Calculated properties

According to mBJ, manganese(IV) oxide (MnO2) (space group P4_2nm, tetragonal) (uniaxial [110] strain of +1%, laterally clamped) has a largest local spin magnetic moment μ_spin of 2.521 μB. When unstrained MnO2 (rutile, P42/mnm) is measured, the ordered moment is 2.34 μB (for Mn, neutron scattering). According to HSE06 hybrid DFT, ordered Si0.5Ge0.5 (space group Pmma, orthorhombic) has a calculated lowest direct band-gap energy E_dir of 1.208 eV. At the PET-OMat-S (machine-learned potential) level, Ag5CuSn2 (space group Pm) (+1% uniaxial strain along [010]) shows a strain energy per atom of 0.240 meV per atom and a uniaxial stress (+ tensile, − compressive) of 0.408 GPa. At the PBE+D4 level, ordered Cd0.5Hg0.5S0.5Te0.5 (space group Pmm2, orthorhombic) (+1% (001) biaxial strain) shows a calculated band gap of 0.00 eV. At the GFN1-xTB (tight binding) level, AsIn5NP3 (space group P1, triclinic) (ordered P1 structure) shows a bulk modulus B0 of 63 GPa. According to DFT (PBE), AlN3ScY (space group Imm2, orthorhombic) (remark: doubtful: it includes the strain energy of another functional's geometry) has a formation energy per atom of -1.47 eV/atom. According to PET-OMat-S (machine-learned potential), Ag2Sn3 (space group P-3m1, trigonal) (remark: doubtful: it relaxed to a cell whose proportions differ from the given one's by over 8%) has a c44 of 8.18 GPa, a Poisson's ratio νH in the Hill approximation of 0.439, a polycrystalline longitudinal sound velocity of 2.681 km s⁻¹, a polycrystalline transverse sound velocity of 0.887 km s⁻¹ and a θD from elastic constants of 102.7 K. At the r2SCAN meta-GGA level, C4HfTi2W (space group C2/m, monoclinic) shows a DOS near EF (about ±0.2 eV) of 0.284 states/eV per atom. At the DFT (PBE) level, Ag2AuSn (space group Pmmn, orthorhombic) shows a DOS near EF (about ±0.2 eV) of 0.291 states/eV per atom. At the PET-OMat-S (machine-learned potential) level, WVSi (space group I4mm) shows a formation energy per atom of -0.22 eV/atom. At the DFT (PBEsol) level, MoVN2 (space group P4/mmm) (on the lattice of NbVN2) shows a DOS near EF (about ±0.2 eV) of 0.818 states/eV per atom, an average vF of 3.912 10⁵ m/s, a spin polarization around the Fermi energy of 13.72 % and a largest local spin magnetic moment μ_spin of 0.350 μB. At the PET-MAD-S 1.6+D3(BJ) (machine-learned potential) level, a 2D slab of CdPSe3 (strained +4% along both in-plane axes) shows a lowest zone-centre optic mode frequency (negative when imaginary) of 26.31 1/cm. At the DFT (PBEsol) level, ordered K0.5Li0.5NbO3 (space group R32, rhombohedral) shows a directionally averaged hole effective mass (harmonic mean) of 2.046 m_0. At the MACE-MPA-0 (machine-learned potential) level, GeO7SiY2 (space group Cm, monoclinic) (-1.5% (010) biaxial strain) shows an atomic volume of 13.8 A^3/atom. According to SevenNet-l3i5 (machine-learned potential), Al4MnNiRh2 (space group Cmmm, orthorhombic) has a bulk modulus B0 of 156 GPa. At the DFT (PBE) level, CoNi3Si8 (space group Pmmm, orthorhombic) shows an a of 3.830 Å, a b of 5.401 Å, a c-axis length of 7.658 Å, a volumetric mass density of 4.820 g/cm^3, a mean nearest-neighbor separation of 2.327 Å and a smallest first-neighbour distance of cobalt of 2.315 Å.